hexagonal TaMoTe₄ (P-6m2, #187) was studied in DFT-LDA, where its volume equals 24.2 Å³/atom. Within DFT (PBE), GaSc4N5 (R-3m) (remark: doubtful: it includes the strain energy of another functional's geometry) is found to have a formation energy of -1.52 eV/atom. Within PBE0@PBE, tetragonal InPS₄ (I-4, #82) (+2% biaxial (001) strain at constant perpendicular cell length) is found to have a theoretical smallest direct gap of 4.270 eV. Experiment gives unstrained InPS4 (I-4) a band gap of 3.44 eV. hexagonal BiTaC₂ (P6₃mc, #186) was studied in DFT (PBE) (remark: doubtful: it includes the strain energy of another functional's geometry), where its formation energy equals 0.66 eV/atom. A sheet of W2MoTe2SSe3 was studied in DFT (PBE) (remark: doubtful), where its ionization energy equals 4.94 eV. monoclinic ordered GeS₀.₃₇₅Se₀.₆₂₅ (C2/m, #12) was studied in PET-OMat-S (machine-learned potential), where its bulk modulus equals 57 GPa. Within DFT (PBEsol), HfWTi2O8 (Pm) (-3% uniaxial strain along [100]) is found to have a volume of 11.0 Å³/atom. MgY2Ge2 (P4/mbm) (+3% biaxial strain in the (100) plane, other dimensions held) was studied in SevenNet-0 (machine-learned potential), where its energy relative to the unstrained cell equals 18.11 meV/atom and its mean in-plane stress, positive in tension equals 3.982 GPa. rhombohedral Ga₃Al₂N₂As₃ (R3m, #160) was studied in DFT (PBE), where its volume equals 18.4 Å³/atom. L10 PdZn (P4/mmm) (-2% uniaxial strain along [100]) was studied in DFT (PBEsol), where its volume equals 13.7 Å³/atom. Experiment gives unstrained PdZn (P4/mmm) a volume of 14.06 Å³/atom (diffraction). monoclinic HfPtSe₄ (P2/m, #10) (+1% biaxial (100) strain at constant perpendicular cell length) was studied in mBJ, where its theoretical smallest direct gap equals 1.075 eV. monoclinic SnMoSe₄ (P2/m, #10) was studied in rev-vdW-DF2, where its density of states within about 0.2 eV of the Fermi level equals 0.572 states/eV per atom. Within DFT (PBEsol), cubic Li₂O (Pn-3m, #224) is found to have a volume of 11.9 Å³/atom. As measured, Li2O (Fm-3m) has a volume of 8.18 Å³/atom (diffraction). trigonal ordered AlP₀.₅As₀.₅ (P3m1, #156) (under biaxial strain of -0.75% in the (0001) plane) was studied in r2SCAN meta-GGA (remark: without LO-TO splitting), where its highest zone-center phonon frequency equals 473 cm-1. tetragonal ZnGaAlSe₄ (I-4, #82) was studied in DFT-LDA, where its formation energy equals -0.73 eV/atom. Within DFT-LDA, rock-salt LiCl (Fm-3m, #225) (+2% biaxial (110) strain at constant perpendicular cell length) (remark: without LO-TO splitting) is found to have a highest zone-center phonon frequency of 210 cm-1. Experimentally, LiCl (Fm-3m) has a highest zone-centre phonon of 201 cm⁻¹ (film, far-infrared transmission). hexagonal Gd2O3 (P-3m1) was studied in RPBE, where its largest spin moment on one atom equals 6.904 μB. An ultrathin sheet of Sn₂GeMgO₄ (uniaxial strain of +0.8% parallel to the shortest primitive vector) was studied in PET-OMAD-S (machine-learned potential), where its energy relative to the unstrained cell equals 0.221 meV/atom and its uniaxial stress, positive in tension equals 0.255 N/m. monoclinic ordered W₀.₅Mo₀.₅O₂ (P2₁/c, #14) (in the unit cell of WVO₄) was studied in DFT (PBE), where its net magnetic moment equals 0.05 μB/atom. Within GW (G0W0@PBE), RbAu3Se2 (P-3m1) (+1.2% biaxial strain in the (0001) plane) is found to have a theoretical smallest direct gap of 2.183 eV. hexagonal Cu₆CTe (P-6m2, #187) was studied in DFT (PBE), where its density of states within about 0.2 eV of the Fermi level equals 0.192 states/eV per atom. orthorhombic ordered In₀.₅Ga₀.₅Se₀.₅Te₀.₅ (Ima2, #46) was studied in MACE-MPA-0 (machine-learned potential), where its lowest optical phonon at the zone centre (negative if imaginary) equals -38.81 cm⁻¹. Within DFT (PBEsol), TaTi4C5 (R-3m) (+1.5% biaxial strain in the (0001) plane) is found to have a lattice constant a of 3.112 Å, a lattice constant c of 37.05 Å, a density of 6.934 g/cm³, a mean distance to the nearest neighbour of 2.172 Å, a shortest distance from C to its first shell of neighbours of 2.156 Å and a longest distance from C to its first shell of neighbours of 2.200 Å. Within r2SCAN meta-GGA, Zr2GeSn (P3m1) (remark: doubtful: it includes the strain energy of another functional's geometry) is found to have a formation energy of 0.01 eV/atom.